Calculated properties

| Formula | Symmetry | Functional | Result |
|---|---|---|---|
| rhombohedral Au3CuS2 | R-3m, No. 166 | r2SCAN | magnetization M 0.00 Bohr magnetons per atom |
| TlAgCu2S2 | C2/m | r2SCAN+rVV10 | crystallographic density Dx 7.35 g/cm3; energy above the convex hull of competing phases 35 meV/atom; cohesive energy Ec 3.58 eV/atom |
| cubic Tc7U4Si6 | Im-3m, No. 229 | r2SCAN | formation energy from the elements -0.60 eV/atom |
| K2LiGaN2 | Ibam | r2SCAN | magnetization M 0.00 Bohr magnetons per atom |
| orthorhombic BeNi4Sc | Cmmm, No. 65 | r2SCAN | formation energy from the elements -0.37 eV/atom |
| orthorhombic Bi4Mn | Cmmm, No. 65 | r2SCAN | formation energy from the elements 0.08 eV/atom |
| monoclinic MoSCl3 | C2/c, No. 15 | r2SCAN+U+rVV10 | magnetization M 0.00 Bohr magnetons per atom |
| kermesite (Sb2OS2) | - | a Pourbaix diagram (r2SCAN+rVV10, with tabulated energies of ions and oxides) | worst-case fractional loss of atoms except O and H by dissolution or volatilisation at pH 7 for potentials from −0.7 to 0.7 V 100 %; PBR based on oxygen-containing solid products at the largest decomposition driving force (pH 7, −0.7 to 0.7 V) 0.0; maximum Pourbaix decomposition energy at pH 7 from −0.7 to 0.7 V 1.70 eV/atom |